How well do first-principles methods describe beta-Fe2PO5?

Lattice constant c: calculated: DFT-PBEsol 12.44 Å; DFT-r2SCAN 12.49 Å | expt.: 12.485 Å (17 K, diffraction); 12.457 Å (293 K, diffraction)
Volume: calculated: PET-OMat-S (machine-learned potential) 11.48 Å³/atom; DFT-PBEsol 11.07 Å³/atom; MACE-MPA-0 (machine-learned potential) 11.66 Å³/atom; SevenNet-l3i5 (machine-learned potential) 11.61 Å³/atom; DFT-r2SCAN 11.13 Å³/atom; r²SCAN+rVV10 11.08 Å³/atom; CHGNet 0.3.0 (machine-learned potential) 11.7 Å³/atom; DFT-PBE 11.47 Å³/atom; r²SCANh 11.11 Å³/atom; DFT-HSE06 11.19 Å³/atom; r²SCAN+U 11.26 Å³/atom | expt.: 11.08 Å³/atom (293 K, diffraction); 11.13 Å³/atom (17 K, diffraction)
Lattice constant a: calculated: DFT-PBEsol 5.335 Å; DFT-r2SCAN 5.34 Å | expt.: 5.336 Å (β); 5.342 Å (17 K, diffraction)